Computed values

Task: estimate the HSE06@PBE result for PbFCl-type BaFBr.
Answer: calculated minimum direct band gap 5.993 eV
Experimentally, it has a band gap of 8.3 eV (excitation spectrum threshold).

Task: estimate the LDA result for a 2D form of germanium(II) selenide (biaxial strain ε∥ = -1.5%).
Answer: softest optical mode frequency at q = 0 (negative if unstable) 69.63 1/cm

Q: What does GGA-PBEsol give for YSc₃InN₅ (yttrium scandium indium nitride) (Cm) (-1.5% (010) biaxial strain)?
A: The first-shell In bond distance (max.) is 2.368 angstrom and the strain perpendicular to the (010) plane is 0.848 %.

Task: estimate the GGA-PBEsol result for WC-type tantalum(III) nitride.
Answer: ρ 15.19 g/cm³, average nearest-neighbor distance 2.218 angstrom, a-axis length 2.926 angstrom, unit-cell parameter c 2.874 angstrom and ⟨dNN⟩ (Ta site, 6-fold coordination) 2.218 angstrom
When it is measured, a = 2.934, c = 2.883 Å (powder XRD refinement). When TaN (phase not stated) is measured, the density is 14.4 g/cm³.

Task: estimate the PET-MAD-S 1.6 (machine-learned potential) result for Cs₂CuYCl₆ (cesium copper yttrium chloride) (Fm3̄m).
Answer: formation energy -2.14 eV atom⁻¹

Task: estimate the RPBE result for S4 Si1 Sn1 (C2) (remark: doubtful).
Answer: harmonic average of the effective mass of holes over crystal directions 1.550 m₀

Q: What does rev-vdW-DF2 give for MoSn2S6 (C2/m)?
A: The minimum distance from Sn to its nearest neighbors is 2.556 angstrom and the first-shell Sn bond distance (max.) is 2.634 angstrom.

Task: estimate the GGA-PBEsol result for europium(III) vanadate (I4₁/amd).
Answer: magnetization M 1.00 μB per atom

Q: What does GGA-PBE give for As3 Ga1 In3 Sb1 (R3m)?
A: The volume per atom is 29.7 A^3/atom.

Task: estimate the GGA-PBEsol result for HfZrH₄ (hafnium zirconium hydride) (Fd3̄m).
Answer: volume per atom 8.8 A^3/atom

Task: estimate the GGA-PBEsol result for Ta3WSi8 (Immm).
Answer: electronic density of states near the Fermi level (within about 0.4 eV) 0.253 states/eV per atom

Task: estimate the GGA-PBEsol result for ScInO₃ (scandium indium oxide) (Cm).
Answer: Debye temperature derived from elastic moduli 403.1 K

Q: What does GGA-PBEsol give for TaW3C2 (P63/mmc) (-0.75% biaxial strain in the (10-10) plane)?
A: The electronic density of states near the Fermi level (within about 0.4 eV) is 0.668 states/eV per atom, the strain energy Es is 2.265 meV per atom and the ⟨σ∥⟩ (tension positive) is -3.198 GPa.

Q: What does GGA-PBEsol give for Cl5 I1 Na6 (Cmmm) (+1.5% (001) biaxial strain)?
A: The a-axis length is 5.879 angstrom, the unit-cell edge length b is 17.42 angstrom, the unit-cell parameter c is 5.749 angstrom, the ρ is 2.493 g/cm³, the average nearest-neighbor distance is 2.823 angstrom and the minimum distance from I to its nearest neighbors is 2.875 angstrom.

Q: What does GGA-PBE give for tetragonal germanium oxide (uniaxially strained by -0.75% along [110]) (remark: without LO-TO splitting)?
A: The highest Γ-point phonon frequency is 794 1/cm.
As measured, unstrained GeO2 (rutile, P42/mnm) has a highest zone-centre phonon of 870 cm⁻¹ (single crystal, B2g, Raman).

Task: estimate the MACE-MPA-0 (machine-learned potential) result for rock salt cadmium(II) sulfide (Fm3̄m) (+4.5% biaxial strain in (001), no Poisson relaxation).
Answer: strain energy Es 35.87 meV per atom and ⟨σ∥⟩ (tension positive) 5.282 GPa

Task: estimate the GGA-PBE result for B2 nickel monosilicide.
Answer: volume per atom 11.4 A^3/atom
When NiSi (Pnma) is measured, the volume is 12.15 Å³/atom (diffraction).

Q: What does MACE-MPA-0 (machine-learned potential) give for Ge5 N8 Si1 (R3̄m) (-2% (101̄0) biaxial strain)?
A: The strain energy Es is 12.88 meV per atom and the ⟨σ∥⟩ (tension positive) is -10.93 GPa.

Task: estimate the SCAN result for Eu2STe (R-3m).
Answer: magnetization M 3.50 μB per atom

Q: What does GW (G0W0 from PBE) give for magnesium telluride (P6₃mc) (uniaxially strained by +3% along [112̄0])?
A: The calculated energy gap is 3.57 eV.
As measured, unstrained MgTe (F-43m) has a band gap of 3.6 eV.

Q: What does MACE-MPA-0 (machine-learned potential) give for the Lu-V-In compound LuVIn (Fmm2) (-0.75% (010) biaxial strain)?
A: The strain energy Es is 0.917 meV per atom and the ⟨σ∥⟩ (tension positive) is -0.917 GPa.

Q: What does HSE06@PBE give for SrCdO₂ (strontium cadmium oxide) (R3̄m) (in the unit cell of SrCaO₂)?
A: The calculated energy gap is 3.22 eV.

Q: What does MACE-MPA-0+D3(BJ) (machine-learned potential) give for aurous iodide (P4₂/ncm) (remark: without LO-TO splitting)?
A: The highest Γ-point phonon frequency is 200 1/cm.

Task: estimate the LDA (VWN) result for HfZr₃N₄ (hafnium zirconium nitride) (C2/m).
Answer: electronic density of states near the Fermi level (within about 0.2 eV) 0.313 states/eV per atom

Q: What does GGA-PBE give for In2AlN2P (Pm)?
A: The electronic density of states near the Fermi level (within about 0.4 eV) is 0.063 states/eV per atom.

Task: estimate the TASK result for Mo1 S1 Se1 (P6₃mc) (uniaxially strained by -0.8% along [11̄00]).
Answer: harmonic average of the effective mass of holes over crystal directions 0.742 m₀

Q: What does SevenNet-l3i5 (machine-learned potential) give for Co1 Ge1 Ni1 Si1 (P2₁) (+1.6% (001) biaxial strain)?
A: The strain energy Es is 2.695 meV per atom and the ⟨σ∥⟩ (tension positive) is 2.238 GPa.

Q: What does GGA-PBE give for Ti4CoGe7 (I-4m2)?
A: The formation energy is -0.37 eV atom⁻¹.

Q: What does GGA-PBEsol give for B2 caesium chloride (-1.5% (001) biaxial strain)?
A: The volume per atom is 33.0 A^3/atom.
Experiment gives unstrained CsCl (Pm-3m) a volume of 34.84 Å³/atom (diffraction).

Q: What does PET-OMat-S (machine-learned potential) give for NaAgAl₂S₄ (sodium silver aluminum sulfide) (C2/m) (at 1 gigapascals)?
A: The volume per atom is 17.8 A^3/atom.

Task: estimate the GGA-PBEsol result for Al1 Nb1 O8 Ta1 Y1 (P2) (under uniaxial strain of +2% in the [010] direction, other dimensions fixed).
Answer: me* 4.63 m₀

Q: What does PET-MAD-S 1.6 (machine-learned potential) give for Ge3 Si1 (P3m1) (uniaxially strained by -1.5% along [0001])?
A: The strain energy Es is 2.367 meV per atom and the uniaxial stress (tension positive) is -2.304 GPa.